crystal & symmetry & case & method & remark & result & measured \\
\hline
Mg$_2$Cd$_2$Se$_3$S & Pmm2 & - & r2SCAN meta-GGA & - & hole mass (harmonic mean over directions) 0.599 m_e; highest zone-centre vibration of the computed cell 259.9 cm⁻¹; energy of mixing from MgCdS2 and MgCdSe2 in the Pmmn structure 5.582 meV/atom & - \\
Zr$_4$CoAg & P4/mmm & - & EAM (force field) & - & elastic constant C44 63.30 GPa; Poisson's ratio (Hill average) 0.368; longitudinal speed of sound in a polycrystal 4.486 km/s; transverse speed of sound in a polycrystal 2.049 km/s; elastic Debye temperature 253.8 K & - \\
ScOBr & C2/m & - & N12 & doubtful: it includes the strain energy of another functional's geometry & formation energy -2.68 eV/atom & - \\
antiperovskite Mn3AgN & Pm-3m & - & MACE-MPA-0 (machine-learned potential) & not the ground state & volume 12.4 Å³/atom & volume 12.99 Å³/atom (diffraction) \\
CuBi3O6 & P2/m & - & DFT-LDA & doubtful: it includes the strain energy of another functional's geometry & formation energy -1.33 eV/atom & - \\
YZn$_3$Al$_4$ & P4/mmm & - & r²SCAN+SOC & - & density of states within about 0.2 eV of the Fermi level 0.197 states/eV per atom & - \\
Ge6S2Te3Se & Cm & - & HSE06 hybrid DFT & doubtful: it relaxed to a cell whose proportions differ from the given one's by over 8% & volume 25.0 Å³/atom & - \\
KNbTe2 & P-6m2 & - & WC+SOC & doubtful & mean electron effective mass 0.66 m_e & - \\
SrHN & I4mm & - & r²SCAN+D3(BJ) & - & lowest optical phonon at the zone centre (negative if imaginary) 226.4 cm⁻¹; mean electronic relative permittivity 4.152; long-wavelength refractive index (mean over directions) 2.038; birefringence (extraordinary less ordinary index) -0.066 & - \\
TaV2 & Cmcm & - & r2SCAN meta-GGA & - & density of states within about 0.2 eV of the Fermi level 1.536 states/eV per atom & - \\
In$_4$SSe$_3$Te$_2$ & R3m & - & r²SCAN+D4 & doubtful: it includes the strain energy of another functional's geometry & formation energy -0.55 eV/atom & - \\
HfAuCuIn & F-43m & with the lattice vectors of HfPdCuIn & HSE06 hybrid DFT & - & density of states within about 0.2 eV of the Fermi level 0.267 states/eV per atom; mean Fermi velocity 8.798 10⁵ m/s & - \\
TiCr$_2$ & Fd-3m & +1.12% shear, axes [001] and [110] & HSE06 hybrid DFT & - & theoretical band gap 0.00 eV & - \\
Sr$_3$CaO$_4$ & Cmmm & - & MS-PBEl & - & formation energy -2.71 eV/atom & - \\
TaV2N3 & P63mc & - & vdW-DF-cx & - & density of states within about 0.4 eV of the Fermi level 0.583 states/eV per atom & - \\
ScAsO4 & Pbcn & - & SevenNet-0 (machine-learned potential) & - & bulk modulus 141 GPa & - \\
Ge$_4$SnSSe$_4$ & R3m & - & DFT (PBEsol) & - & formation energy -0.29 eV/atom & - \\
ScAlTa$_2$O$_8$ & P2/m & - & r²SCAN+rVV10 & - & mean electron effective mass 0.95 m_e & - \\
MoGa & Cmcm & - & r2SCAN meta-GGA & - & lowest optical phonon at the zone centre (negative if imaginary) 52.05 cm⁻¹ & - \\
RbTlTe & R3m & - & revTPSS & - & mean electron effective mass 0.41 m_e & - \\
Cu4SnSb & P4/mmm & - & PET-OMat-S (machine-learned potential) & - & volume 16.3 Å³/atom & - \\
LaTaO4 & C2/c & - & DFT-LDA & doubtful: it includes the strain energy of another functional's geometry & formation energy -3.61 eV/atom & - \\
Zr$_2$Mg$_3$Ge & Pmm2 & - & DFT (PBEsol) & - & density of states within about 0.2 eV of the Fermi level 0.628 states/eV per atom & - \\
Mo3S4SeTe & Cm & - & r²SCAN+D3(BJ) & - & formation energy -0.88 eV/atom & - \\